Q: What does HSE06@PBE give for CdSe2Zn [P3m1]?
A: The calculated lowest direct bandgap is 1.448 eV.
Experiment gives CdSe2Zn (alloy, F-43m) a band gap of 2.1 eV (experimental value quoted from Adachi's 2009 compilation).

Q: What does GGA-PBEsol give for a nanosheet of Hf2Se6Zr?
A: The CBM depth below vacuum is 5.1 eV.